BiCl3 (P63/m) by G0W0 with the Bethe-Salpeter equation (from r2SCAN) (remark: estimated for the indirect exciton, with the direct one at 4.45 eV) → calculated optical gap E_opt from G_0W_0 plus the Bethe-Salpeter equation 4.15 eV
SbPS4 (C2) by HSE06 → calculated band-gap energy 2.25 eV
LaThB2N2 (C2/m) by r2SCAN → crystal density 8.44 g/cm³, energy relative to competing phases 24 meV per atom, crystal binding energy relative to isolated atoms 6.61 eV/atom, D(EF) 0.19 per eV per atom
Li2BeH4 (Fd-3m) by r2SCAN+D3 → crystal density 0.90 g/cm³, energy relative to competing phases 72 meV per atom
Na4P2S6 (C2/m), temperature: 300 by Boltzmann equation in PET-OMAD (on a structure that the potential relaxed and DFT didn't) → κ-weighted median phonon MFP (MLIP, BTE, 300 K) 5.6 nm
ZrNi2Zn (Fm-3m) by r2SCAN → formation enthalpy -0.39 eV/atom
Ti6AlC2H (R3m) by r2SCAN → crystal density 4.25 g/cm³, energy relative to competing phases 65 meV per atom, crystal binding energy relative to isolated atoms 5.53 eV/atom, D(EF) 0.54 per eV per atom
Ga2Al4O9 (P-3c1) by r2SCAN → energy relative to competing phases 13 meV per atom, crystal binding energy relative to isolated atoms 5.92 eV/atom
TlIn2GaSe4 (I222) by r2SCAN+rVV10 → net spin moment 0.00 μ_B/atom
TlLaBrCl3 (Pmc21) by r2SCAN+rVV10 → formation enthalpy -2.18 eV/atom
ScZrN2 (P4/mmm) by PBEsol → crystal density 5.96 g/cm³, D(EF) 0.22 per eV per atom
Pd2PtCdTl2 (Cmmm) by PBEsol → resistivity ρ at 300 K 11.5 micro-ohm cm
LiVO3 (C2/m) by HSE06 → calculated min. direct gap 4.17 eV; vs experiment: LiVO3 (C2/c): band gap = 3.1 eV (powder, 295 K, diffuse reflectance)
RbSbSe2 (C2/c) by HSE06 → calculated min. direct gap 2.11 eV
LiHBrCl (Pmn21) by r2SCAN → net spin moment 0.00 μ_B/atom
Sb2SiO5 (C2/c) by r2SCAN+rVV10 → formation enthalpy -2.03 eV/atom
CuPt2S4 (P2/m) by r2SCAN → net spin moment 0.00 μ_B/atom
LuTaC2 (R-3m) by PBEsol → resistivity of a square wire of width 8 nm at 300 K 52.9 micro-ohm cm
RbNaNb2O6 (R3) by r2SCAN+rVV10 → static k value 43.2
Al6B19O30N5 (Cm) by HSE06 → calculated band-gap energy 9.01 eV
CaCuPb3 (Pm-3m) by r2SCAN → formation enthalpy -0.01 eV/atom
K2Ta2NiAs4 (C222) by HSE06 → calculated min. direct gap 1.03 eV
Sc2OS (P63/mmc) by r2SCAN → net spin moment 0.00 μ_B/atom
Tl2VO2F3 (Cm) by at 0 K, r2SCAN → maximum clamped Pockels coefficient r^S 8.32 pm/V, maximum n³r (clamped) 45.6 pm/V, n³r^S/ε in the optimum orientation (ε ∥ applied field) 2.73 pm/V